In the lab, In (I4/mmm) shows a mean surface energy of 0.63 J/m² (generally measured just below melting point). With PET-MAD-S 1.6 (machine-learned potential), we obtain for a (10-10) slab of rhombohedral In [R-3m, #166] (d_slab = 9.3 Å) a surface energy of 0.4 J/m2.
With GGA-PBEsol, we obtain for a (001) slab of monoclinic LaTaO4 (d_slab = 7.6 Å) a computed band gap of 4.0 eV.
Calculations on InAl2P3 [P3m1] with PET-OMAD-S+D3(BJ) (machine-learned potential) yield a volume of 21 Å³/atom.
With DFT-LDA, we obtain for Cs2PbGeI6 [Pmc21] a volume of 39 Å³/atom.
With GGA-PBEsol, we obtain for Se substituting for P (site 5 of 5) in In6P5As [P3m1] (1 in 15) (remark: doubtful: it includes the strain energy of another functional's geometry) a substitution energy of 0.2 eV.
Calculations on a (010) slab of monoclinic SrGa2Al2 [C2/m, #12] (d_slab = 6.6 Å) with GGA-PBE (remark: doubtful: it includes the strain energy of another functional's geometry) yield a surface energy of 0.7 J/m2.
With PBE+D3, we obtain for a (11-20) slab of trigonal MgZnO2 [P3m1, #156] (d_slab = 4.9 Å) an electron affinity of 3.4 eV.
Measurements on CaFe2As2 (122-type iron arsenide, I4/mmm) find a work function of 2.7 eV ((001) face, photoemission spectroscopy). Calculations on a (101) slab of collapsed tetragonal CaFe2As2 (d_slab = 11.0 Å) with GGA-PBE (remark: doubtful) yield a work function of 4.5 eV.
Calculations on a (111) slab of antifluorite Mg2Sn [Fm-3m, #225] (d_slab = 15.7 Å) with GGA-PBEsol yield an ionization energy of 3.4 eV.
Calculations on tetragonal BaCu2B2O6 [I4/mcm, #140] with GGA-PBE (remark: not the ground state) yield a largest spin moment on one atom of 0.577 μB.
Calculations on monoclinic SnPbGe2Si2 [Cm, #8] with MACE-MPA-0 (machine-learned potential) yield a volume of 27 Å³/atom.
With GGA-PBE, we obtain for a cadmium-on-aluminum substitution in Ta3AlC2 MAX phase (dopant: Cd, 16.7%) (remark: doubtful) a density of states within about 0.4 eV of the Fermi level of 0.235 states/eV per atom.